Ruddlesden-Popper Sr2TiO4, under biaxial strain of +1% in the (110) plane by DFT-PBE (remark: doubtful) => electron effective mass m* 0.64 m_e
Cs2SnBr3I3 (Fmm2), under biaxial strain of +1.2% in the (100) plane by DFT-r2SCAN => calculated lowest direct bandgap 0.852 eV [observed: unstrained Cs2SnBr3I3 (cubic, Fm-3m): band gap = 1.43 eV]
Mo3ReS8 (Pmm2), -1% biaxial strain in the (010) plane by DFT (LDA) => electronic density of states near the Fermi level (within about 0.4 eV) 0.251 states/eV per atom
TlGaSSe (P-6m2) by r2SCAN+rVV10 => formation energy -0.45 eV atom⁻¹
SiCO4 (C222_1), uniaxially strained by -1.2% along [001] by PBE+D3 => electron effective mass m* 0.57 m_e
NiAs-type AuSn, P = 4 GPa by DFT (LDA) => atomic volume 21.1 Å³/atom [observed: AuSn (P63/mmc) at ambient pressure: volume = 22.35 Å³/atom (diffraction)]
K2SnBr6 (Fm-3m), P = 2 GPa by MACE-MPA-0 (machine-learned potential) => softest optical mode frequency at q = 0 (negative if unstable) -29.64 cm⁻¹
ZrPtS4 (P2/m), under biaxial strain of -4.5% in the (100) plane by PBE+rVV10L (remark: doubtful: the gap is so narrow that the bands may be inverted) => mh* (harmonic average over directions) 0.518 m_e
PbCdTe2 (R-3m), +2.4% axial strain along [0001] at fixed cross-section by DFT-r2SCAN => E(ε) − E(0) 3.824 meV per atom, uniaxial stress σ (positive in tension) 1.619 GPa
Ga (Cmce), +2% uniaxial strain along [010] by DFT (LDA) => electronic density of states near the Fermi level (within about 0.2 eV) 0.202 states/eV per atom, mean Fermi velocity ⟨vF⟩ 8.275 10⁵ m/s, E(ε) − E(0) 2.706 meV per atom, uniaxial stress σ (positive in tension) 2.441 GPa
In3GaN4 (Pm) by GFN1-xTB (tight binding) => θD from the mean sound velocity 309.3 K
InGa2P3 (C222) by GFN1-xTB (tight binding) (remark: without LO-TO splitting) => maximum zone-center phonon frequency (no LO-TO splitting) 363 cm⁻¹
In3Al3P3Sb2As (P1) by PBE+D4 (remark: doubtful: it includes the strain energy of another functional's geometry) => energy relative to the Pmm2 ordering -5.086 meV per atom
KSrFe4As4 (C2/m), +0.5% uniaxial strain along [001] by DFT (LDA) => electronic density of states near the Fermi level (within about 0.2 eV) 0.786 states/eV per atom
MnFe2Pt4Ni5 (P4mm), uniaxially strained by +1.5% along [001] by DFT-PBEsol => lattice parameter a 3.736 Å, unit-cell edge length c 10.76 Å, density 13.71 g/cm^3, average nearest-neighbor distance 2.549 Å, shortest Pt nearest-neighbour distance 2.623 Å, longest Pt–neighbour distance in the first coordination sphere 2.672 Å
SbRuFe2O6 (R3) by DFT-r2SCAN (remark: doubtful: it includes the strain energy of another functional's geometry) => formation energy -1.26 eV atom⁻¹
SrAl2B2O7 (R32) by DFT-PBEsol => atomic volume 14.0 Å³/atom [observed: volume = 13.84 Å³/atom (diffraction)]
PbSnCl4 (R-3m) by rev-vdW-DF2 => formation energy -1.19 eV atom⁻¹
NiAs-type SnCu, uniaxially strained by -0.5% along [0001] by DFT-r2SCAN => lattice parameter a 4.148 Å, unit-cell edge length c 4.979 Å, density 8.158 g/cm^3, average nearest-neighbor distance 2.594 Å, shortest Cu nearest-neighbour distance 2.490 Å, longest Cu–neighbour distance in the first coordination sphere 2.699 Å [observed: unstrained SnCu (NiAs type, P63/mmc): a = 4.19, c = 5.086 Å]
Zr4Ti2NbN7 (R-3m) by DFT-PBE => atomic volume 11.2 Å³/atom
CsSr4 (R-3m) by DFT-PBEsol => electronic density of states near the Fermi level (within about 0.2 eV) 1.280 states/eV per atom
Gd3CoPd2Ga3 (P-6) by PBE+U => magnetic moment 2.43 μB/atom
ordered Mg0.4Zn0.6O (Imm2) by rigid-ion Morse (force field) => softest optical mode frequency at q = 0 (negative if unstable) 79.45 cm⁻¹
CoFe (Fd-3m) by MACE-MPA-0 (machine-learned potential) => energy relative to the R-3m ordering -0.292 meV per atom